{"formula": "AuOSc3", "sg": "Imma, orthorhombic", "case": "temperature: 300", "xc": "r2SCAN+rVV10", "remark": "without scattering by electrons; metallic, and in good metals electrons carry most of the heat; the lattice part leaves out scattering by electrons, so may be too high", "r2SCAN-BTE phonon thermal conductivity at 300 K, maximised over all directions [W m⁻¹ K⁻¹]": 6.08, "κL (avg., isotopically pure, 300 K, r2SCAN-BTE) [W m⁻¹ K⁻¹]": 5.70, "κL along a at 300 K (BTE, r2SCAN) [W m⁻¹ K⁻¹]": 6.08, "lattice thermal conductivity along the b axis at 300 K (BTE, r2SCAN) [W m⁻¹ K⁻¹]": 5.18, "c-axis κ_lat at 300 K from first-principles Boltzmann transport (r²SCAN) [W m⁻¹ K⁻¹]": 5.83}
{"formula": "zircon-type terbium vanadate", "xc": "r2SCAN", "atomic volume [A^3/atom]": 13.4, "observed": "volume = 13.44 Å³/atom (diffraction)"}